Ge3Si (C2/m, no. 12), -3% biaxial strain in the (001) plane by DFT-PBE → total energy per atom referenced to zero strain 19.48 meV/atom, mean in-plane stress (negative in compression) -4.705 GPa
Ba2MgGe2O7 (P-42_1m, no. 113) by DFT (r2SCAN) → density 4.722 g cm⁻³, average nearest-neighbor distance ⟨d_NN⟩ 1.925 angstrom, a-axis lattice constant 8.387 angstrom, c-axis lattice parameter 5.562 angstrom, average Mg-site bond length (4 nearest neighbors) 1.962 angstrom
aluminium oxide (Al2O3) (R-3, no. 148), -3% biaxial strain in the (0001) plane by DFT-PBE → total energy per atom referenced to zero strain 30.23 meV/atom, mean in-plane stress (negative in compression) -17.99 GPa
titanium vanadium silver oxide (Ti2V6AgO13) (P1, no. 1) by PBE+U → maximum spin magnetic moment on a single atom 2.520 μB
AlSb (Cmcm), +3% uniaxial strain along [010], other dimensions held by r2SCAN+D3(BJ)+SOC (remark: doubtful) → total energy per atom referenced to zero strain 2.908 meV/atom
In3AlP3As (P3m1, no. 156), +0.75% uniaxial strain along [0001] by GLLB-SC → CBM effective mass 0.10 m_0
Na5PF2 (P4/mmm, no. 123), at 3 GPa by r2SCAN+D3(BJ) → calculated energy gap 0.00 eV
Cu2Nb2O7 (C2) by DFT-PBE → average Nb-site bond length (4 nearest neighbors) 1.862 angstrom
Sb2Te3, sheet, +1% biaxial strain in its plane by PET-MAD-S 1.6 (machine-learned potential) → lowest optical phonon frequency at Γ (imaginary shown as negative) 46.29 cm^-1
copper tantalum sulfide (CuTaS3) (Pnma, no. 62) by DFT-PBEsol → cell volume per atom 19.0 Å³ per atom [experimental value: volume = 19.80 Å³/atom (diffraction)]
SnGe3Si2N8 (Pm, no. 6), +0.5% biaxial strain in the (001) plane by HSE06@PBE → calculated energy gap 3.86 eV
L11 CoPt (R-3m, no. 166), -3% uniaxial strain along [0001] by SevenNet-0 (machine-learned potential) → cell volume per atom 13.5 Å³ per atom [experimental value: unstrained CoPt (P4/mmm): volume = 13.34 Å³/atom (diffraction)]
dhcp palladium by GFN1-xTB (tight binding) → lowest optical phonon frequency at Γ (imaginary shown as negative) 39.95 cm^-1
potassium zinc sulfide (K6ZnS4) (P6_3mc, no. 186), -1.5% uniaxial strain along [11-20] by HSE06@PBE → calculated energy gap 3.09 eV
TiNb3C2N2 (P3m1, no. 156), +1% biaxial strain in the (0001) plane, other dimensions held by DFT (r2SCAN) → average nearest-neighbor distance ⟨d_NN⟩ 2.223 angstrom, d_min(N–first shell) 2.225 angstrom, longest N bond length in the first coordination shell 2.308 angstrom
CSiO4 (P-6m2, no. 187) by SevenNet-0+D3(BJ) (machine-learned potential) (remark: without LO-TO splitting) → top zone-centre optical mode 1272 cm^-1